rhombohedral TmNiBe2 [R-3m]
functional: DFT-PBE
volume: 13.3 Å³ per atom

HoPd2Si2 [I4/mmm]
functional: DFT-r2SCAN
volume: 16.8 Å³ per atom
lab value: volume 17.34 Å³/atom (diffraction)

tetragonal Al3BN4 [I-42m]
functional: DFT-r2SCAN
volume: 9.2 Å³ per atom

spinel Lu2FeS4
functional: DFT-r2SCAN
volume: 22.5 Å³ per atom
lab value: volume 22.54 Å³/atom (diffraction)

hexagonal Cr2GaC (chromium gallium carbide) [P63/mmc]
functional: DFT-r2SCAN
volume: 11.9 Å³ per atom

YGeTe [P4/nmm]
functional: r²SCAN+rVV10
volume: 25.1 Å³ per atom

rock-salt BaTe [Fm-3m]
functional: DFT-r2SCAN
volume: 44.0 Å³ per atom
lab value: volume 42.62 Å³/atom (diffraction)

rhombohedral Ba2SrY4O9 [R32]
functional: DFT-r2SCAN
volume: 16.7 Å³ per atom

Ba2MgMnO6 [Fm-3m]
functional: DFT-PBE
volume: 12.7 Å³ per atom

LuHfTaO6 [C2/c]
functional: DFT-HSE06
volume: 11.7 Å³ per atom

orthorhombic KCuTiS3 [Cmcm]
functional: DFT-r2SCAN
volume: 20.1 Å³ per atom

cubic Hf2MnNi [Fm-3m]
functional: DFT-r2SCAN
volume: 15.7 Å³ per atom

trigonal La2Co [P-3m1]
functional: DFT-r2SCAN
volume: 30.4 Å³ per atom

KBeP [P4/nmm]
functional: r²SCAN+rVV10
volume: 19.2 Å³ per atom

Cs6AlSb3 [P21/m]
functional: r²SCAN+rVV10
volume: 43.5 Å³ per atom
lab value: volume 44.02 Å³/atom (diffraction)

GePN3 [P21]
functional: DFT-r2SCAN
volume: 11.9 Å³ per atom

CsFeS2 [I-4m2]
functional: DFT-PBE
volume: 25.8 Å³ per atom
lab value: CsFeS2 (Immm): volume 28.79 Å³/atom (diffraction)

rhombohedral SrSn2As2 [R-3m]
functional: DFT-r2SCAN
volume: 28.0 Å³ per atom
lab value: volume 27.27 Å³/atom (diffraction)

tetragonal Ta5Ge3 [I4/mcm]
functional: DFT-r2SCAN
volume: 16.5 Å³ per atom

monoclinic Li2Pb2O5 [P21/m]
functional: DFT-PBE
volume: 13.9 Å³ per atom

monoclinic Li3Sc(BO3)2 [P21/c]
functional: DFT-r2SCAN
volume: 9.6 Å³ per atom
lab value: volume 9.69 Å³/atom (293 K, diffraction)

monoclinic LuHfNbO6 [Cc]
functional: DFT-HSE06
volume: 11.7 Å³ per atom

hexagonal Gd7Rh3 [P63mc]
functional: DFT-r2SCAN
volume: 26.4 Å³ per atom

orthorhombic KSb(BF4)F3 [Pmn21]
functional: DFT-PBE
volume: 21.8 Å³ per atom

monoclinic ordered Cs0.5Rb0.5CrBr3 [Pc]
functional: r²SCAN+rVV10
volume: 31.0 Å³ per atom

KFeTi3O8 [Cm]
functional: r²SCAN+U
volume: 11.8 Å³ per atom

rhombohedral Ni4As5Se3 [R3]
functional: DFT-r2SCAN
volume: 16.4 Å³ per atom

tetragonal Zr2Pt2In [P42/mnm]
functional: DFT-r2SCAN
volume: 19.4 Å³ per atom

tetragonal Cs2MgH4 [I4/mmm]
functional: DFT-r2SCAN
volume: 19.6 Å³ per atom
lab value: Cs2MgH4 (Pnma): volume 23.59 Å³/atom (diffraction)

tetragonal Tl2ZnSnSe4 [P42/mcm]
functional: r²SCAN+rVV10
volume: 27.1 Å³ per atom

Cs4RbBr5 [Immm]
functional: HSEsol
volume: 45.4 Å³ per atom

U2Co3Si [P63/mmc]
functional: DFT-r2SCAN
volume: 14.1 Å³ per atom